| crystal | symmetry | case | experiment | functional | remark | theoretical VBM–CBM gap [eV] |
|---|---|---|---|---|---|---|
| IrF4 | Fdd2 | -0.5% biaxial strain in the (100) plane | - | HSE06 | - | 1.76 |
| rhombohedral CSi₇ | R3̄m | - | - | PBEsol | - | 0.00 |
| Mn2SeTe | P3m1 | - | Mn2SeTe (alloy, P63mc): band gap 2.7 eV (film, UV-visible optical transmission) | PBEsol | not the ground state | 0.00 |
| monoclinic Mo₂ReS₃Se₃ | Cm | - | - | r2SCAN+D3(BJ)+SOC | - | 0.00 |
| monoclinic XeC₂O₄F₂ | C2/m | - | - | RS-DDH | - | 7.36 |
| PbFCl-type LaSF | - | +0.5% biaxial strain in the (001) plane | unstrained LaSF (P4/nmm): band gap 2.8 eV (optical absorption edge) | LDA | - | 1.18 |
| Cu4Ag2Al9 | C2/m | - | - | optB86b-vdW | - | 0.00 |
| TiS2 | R-3m | at 4 GPa | TiS2 (P-3m1) at ambient pressure: band gap 0.2 eV (approximate, degenerate semiconductor) | r2SCAN+D3(BJ) | - | 0.00 |